Simulation summary

DFT-PBE gives Sc8P3I3 (P-1) a mean density of states in a window of roughly ±0.4 eV centred on E_F of 0.817 states/eV per atom. DFT-PBE gives a neutral Na vacancy defect (next to 4 Al, 1 Ge, 4 Na and 4 Si) in ordered NaAlSi₀.₅Ge₀.₅ (P4mm, No. 99) (24 atoms per supercell) a mean density of states in a window of roughly ±0.4 eV centred on E_F of 0.178 states/eV per atom. SCAN predicts that NbWTe₄ (P6̄m2, No. 187) (remark: doubtful) has a mean density of states in a window of roughly ±0.4 eV centred on E_F of 0.439 states/eV per atom. DFT-r2SCAN predicts that a substitutional Ag impurity at the Ti site (site 2 of 2) in WTi₄C₅ (R3̄m, No. 166) (25% Ag-doped) has a mean density of states in a window of roughly ±0.4 eV centred on E_F of 0.425 states/eV per atom. DFT (LDA) predicts that Hf₂ZrNb₂S₁₀ (P1, No. 1) has a mean density of states in a window of roughly ±0.4 eV centred on E_F of 0.314 states/eV per atom. DFT-PBEsol predicts that MgGa₃ (P6₃/mmc, No. 194) (remark: doubtful) has a mean density of states in a window of roughly ±0.4 eV centred on E_F of 0.416 states/eV per atom. DFT-r2SCAN gives a neutral Zn vacancy in ZnAg3 (P63/mmc) (24-atom cell) (remark: doubtful) a mean density of states in a window of roughly ±0.4 eV centred on E_F of 0.297 states/eV per atom. SCAN predicts that La substituting for Ca in 6R-CaSi2 (R-3m) (1 in 8) has a mean density of states in a window of roughly ±0.4 eV centred on E_F of 0.207 states/eV per atom. DFT-PBE predicts that Zr₂HfSnTe₈ (P2/m, No. 10) has a mean density of states in a window of roughly ±0.4 eV centred on E_F of 0.416 states/eV per atom. rVV10 gives a neutral native W interstitial in WTiMo₂Te₈ (Cm, No. 8) (24 atoms per supercell) a mean density of states in a window of roughly ±0.4 eV centred on E_F of 0.272 states/eV per atom. rev-vdW-DF2 gives a neutral Te vacancy defect (next to 6 Ge) in Ge₂SbGaTe₅ (P3m1, No. 156) (36 atoms per supercell) a mean density of states in a window of roughly ±0.4 eV centred on E_F of 0.339 states/eV per atom. r²SCAN+D4 gives a neutral In vacancy defect (site 2 of 2) in In₂GaSb₃ (P3m1, No. 156) (24 atoms per supercell) a mean density of states in a window of roughly ±0.4 eV centred on E_F of 0.380 states/eV per atom. DFT (LDA) gives Sc substituting for Ca in CaCdPb (P-62m) (11.1% Sc) a mean density of states in a window of roughly ±0.4 eV centred on E_F of 0.271 states/eV per atom. revPBE gives CsCl-type iron monoaluminide a mean density of states in a window of roughly ±0.4 eV centred on E_F of 1.093 states/eV per atom, a spin polarization near E_F of -66.56 % and a largest local magnetic moment (spin contribution) of 0.739 μB. Experiment gives it an ordered moment of 0 μB (for Fe). LDA (VWN) gives Pd (palladium) (Fm3̄m, No. 225) (remark: doubtful) a mean density of states in a window of roughly ±0.4 eV centred on E_F of 1.581 states/eV per atom. DFT (LDA) gives a neutral Se vacancy defect (next to 3 Mo) in TaMoS₂Se₂ (P3m1, No. 156) (24 atoms per supercell) (remark: doubtful: the average over energy may be far from the value at the Fermi level itself, and can even change the other way) a mean density of states in a window of roughly ±0.4 eV centred on E_F of 0.483 states/eV per atom.